Simulation summary

crystal	space group	measured	theory	longitudinal speed of sound [km/s]	transverse speed of sound [km/s]	Debye temperature [K]
rock-salt NaF	Fm-3m	longitudinal speed of sound 5.66 km/s (rock salt, polycrystal), transverse speed of sound 3.33 km/s (cubic, single crystal, 298 K), Debye temperature 473 K (298 K, from elastic constants)	vdW-DF3-opt2	5.82	3.46	491
face-centered cubic palladium	-	longitudinal speed of sound 4540 m/s (fcc, 293 K), transverse speed of sound 1900 m/s (fcc), Debye temperature 275 K (fcc, 298 K, calorimetric)	rev-vdW-DF2	4.54	2.00	270
orthorhombic zinc monoantimonide	Pbca	longitudinal speed of sound 3.912 km/s (300 K, Hill average of the ultrasonic elastic constants of Balazyuk et al.), transverse speed of sound 2.25 km/s (at room temperature, from ultrasonic elastic constants), Debye temperature 248 K (orthorhombic ZnSb, single crystal, calorimetric, heat capacity)	r²SCAN+D4	4.05	2.36	269
hexagonal GdAgGe	P-62m	-	vdW-DF3-opt2	4.11	2.35	281